DFT results

Q: What does DFT-HSE06 give for the point defect Ga(Mg) in MgZnS2 [P-4m2] (1-in-8 replacement) (remark: doubtful: it includes the strain energy of another functional's geometry)?
A: The ΔE_sub is 3.1 eV.

Q: What does PBEsol+DMFT give for a (001) film of HfCrP (about 8 Å thick, with Zr for the outermost Hf)?
A: The maximum PM-phase persistent d-shell moment is 0.457 μB, the maximum instantaneous local moment of a d shell is 2.074 μB and the effective mass enhancement is 1.278.

Task: estimate the DFT-r2SCAN result for Sc6As2S [C2/m].
Answer: average distance from Sc to its 2 nearest neighbors 2.659 Å

Task: estimate the MACE-MPA-0 (machine-learned potential) result for the point defect Ru(Ir) in Y5Ir2 [P-1] (1-in-8 replacement).
Answer: ΔE_sub 1.1 eV

Q: What does DFT-r2SCAN give for the HfNb2MoC4 (010) surface [C2/m] (6.3 Å slab)?
A: The mean nearest-neighbor separation is 2.085 Å, the slab thickness between the outermost nuclei is 4.735 Å and the minimum interatomic distance is 2.016 Å.

Task: estimate the DFT-HSE06 result for the point defect Ir(In) in InGaS3 [P6_1] (1-in-6 replacement).
Answer: calculated largest spacing between adjacent energy levels near the Fermi level 0.869 eV and calculated electronic gap between occupied and empty levels 0.869 eV
Measurements on undoped InGaS3 (P61) find a band gap of 2.73 eV (imaging spectroscopic ellipsometry).

Task: estimate the DFT-HSE06 result for HfNbCSn [P-3m1].
Answer: calculated energy gap 0.0 eV

Q: What does HSEsol give for the (110) surface of MgZrPd2 [P4/mmm] (4.5 Å film)?
A: The calculated energy gap is 0.0 eV.

Q: What does SevenNet-l3i5 (machine-learned potential) give for Ca3Mg3Ni4O12 [Cmmm]?
A: The highest Γ-point phonon frequency of the simulation cell is 619.8 cm^-1.

Task: estimate the DFT-r2SCAN result for the (100) surface of HgZn4S3Se2 [Imm2] (7.9 Å film).
Answer: ionization potential 5.9 eV

Task: estimate the DFT-HSE06 result for the YTi2Ir2 (100) surface [I4/mmm] (4.2 Å slab).
Answer: calculated energy gap 0.0 eV

Q: What does DFT-r2SCAN give for the CrB-type YGe (110) surface (11.8 Å slab)?
A: The surface energy per unit area is 1.6 J/m2.